Simulation summary

Crystal & Space group & Case & Theory & Remark & Result & lab value \\
\hline
B20 CoSi & P2₁3 & +1.6% (111) biaxial strain & GFN1-xTB (tight binding) & - & volume 11.7 Å³/atom & - \\
ordered InTe₀.₅S₀.₅ & Fdd2 & - & GGA-PBE & - & volume 31.1 Å³/atom & - \\
NaLuS2 & R-3m & +4.5% uniaxial strain along [1-100], other dimensions held & r²SCAN & - & mean distance to the nearest neighbour 2.758 Å; shortest distance from Na to its first shell of neighbours 2.914 Å; longest distance from Na to its first shell of neighbours 2.988 Å & - \\
Zn3InAlO6 & R3m & +2% uniaxial strain along [0001] & GGA-PBEsol & - & mean transverse strain -0.606 % & - \\
Ru2PtNi & P3m1 & - & SCAN & doubtful: it includes the strain energy of another functional's geometry & energy of formation 0.05 eV/atom & - \\
GaS & - & 2D sheet & GGA-PBEsol & - & ionization energy 6.25 eV & - \\
YbH₂ & Pnma & ε_[100] = -1%, uniaxial & GGA-PBEsol & - & volume 10.6 Å³/atom & unstrained YbH2 (Pnma): volume 11.78 Å³/atom (diffraction) \\
HfTaNbZrO8 & Cmm2 & +3% uniaxial strain along [100], other dimensions held & r²SCAN & - & energy relative to the unstrained cell 13.69 meV/atom; uniaxial stress, positive in tension 11.79 GPa & - \\
ordered Mg₀.₅Zn₀.₅O & Pmc2₁ & using the CdZnO₂ cell parameters & WC & - & calculated smallest direct gap 1.605 eV & Mg0.5Zn0.5O (alloy, P63mc): band gap 4.5 eV (film) \\
ordered AlP₀.₇₅As₀.₂₅ & R3m & +1% uniaxial deformation along [112̄0], cell otherwise fixed & WC & - & hole mass (harmonic mean over directions) 0.370 m_e & - \\
Pb3Zr2TiO9 & Amm2 & at 2 GPa & GGA-PBE & - & hole mass (harmonic mean over directions) 0.577 m_e & - \\
KNaH₂S₂ & Pm & ε_biax = -1.5% in the (001) plane, all other strains zero & PET-OMat-S (machine-learned potential) & - & energy relative to the unstrained cell 0.567 meV/atom; mean in-plane stress, positive in tension -0.316 GPa & - \\
Ta2CrFe3 & Cmcm & - & GGA-PBE & - & volume 13.0 Å³/atom & - \\
Mg₂SnSiO₆ & R3 & ε_[0001] = +1.2%, uniaxial & PBE+D3(BJ) & - & calculated smallest direct gap 3.631 eV & - \\
SnTe & - & sheet & revPBE & - & ionization energy 4.15 eV & - \\
Mn₃Fe₄Co & C2/m & ε_[100] = +2%, uniaxial & GGA-PBEsol & doubtful & volume 10.9 Å³/atom & - \\